Al6CuNi3Pt2 (Amm2) / rev-vdW-DF2 / electronic density of states near the Fermi level (within about 0.4 eV): 0.332 states/eV per atom
F6Rb3Sb (R3), -2% isotropic strain within the (0001) plane / GGA-PBEsol / V/N: 20 Å3/atom
AuCuIn2Sn4 (P3m1) / DFT-LDA (remark: doubtful: it includes the strain energy of another functional's geometry) / heat of formation: 0.0 eV atom⁻¹
Ba2FeNZn (P4/mmm) / r2SCAN+rVV10 (remark: not the ground state; doubtful) / heat of formation: -0.2 eV atom⁻¹
CoPdPt2 (P4/mmm) / vdW-DF / calculated electronic band gap: 0.0 eV
Br6KMn (R-3) / GGA-PBEsol / magnetic moment: 0.4 μB per atom
Fe4Ni2PdPt (Cmmm) / MACE-MPA-0 (machine-learned potential) / V/N: 13 Å3/atom
Cl5Li2Tl (I4mm) / r²SCAN (remark: doubtful: two programs disagree under PBEsol) / V/N: 37 Å3/atom
CoIr2Ni3Pd2Si4 (Pmm2) / BEEF-vdW (remark: doubtful: it includes the strain energy of another functional's geometry) / energy relative to the ordered Fmm2 structure: 3.609 meV atom⁻¹
CoRhSe4Ti (Cm) / PET-OMat-S (machine-learned potential) / lowest zone-centre optic mode frequency (negative when imaginary): 85.73 cm⁻¹
elemental nitrogen (R-3c), +1.2% shear, axes [1-100] and [11-20] / evGW0@r2SCAN / calculated electronic band gap: 14.2 eV; vs expt.: N2 (Pa-3): optical gap = 8.5 eV (film, 6 K, VUV absorption)
CuO8Zn7 (P4/mmm) / r²SCAN / V/N: 10 Å3/atom
AsB2P (P-4m2) / rMGGAC / hole effective mass (harmonic mean over directions): 0.262 m_e
AlCu3Ni3Pt (R3m) / MACE-MPA-0 (machine-learned potential) / elastic stiffness coefficient c11: 279.6 GPa / elastic stiffness coefficient c12: 128.3 GPa / elastic stiffness coefficient c13: 89.37 GPa / elastic stiffness coefficient c33: 292.2 GPa / elastic stiffness coefficient c44: 32.29 GPa
InPdSn (P4mm), 4 GPa / r²SCAN (remark: doubtful) / electronic density of states near the Fermi level (within about 0.2 eV): 0.415 states/eV per atom
Cd2Cl6Sr (C2/m) / DFT-LDA (remark: doubtful) / hole effective mass (harmonic mean over directions): 2.622 m_e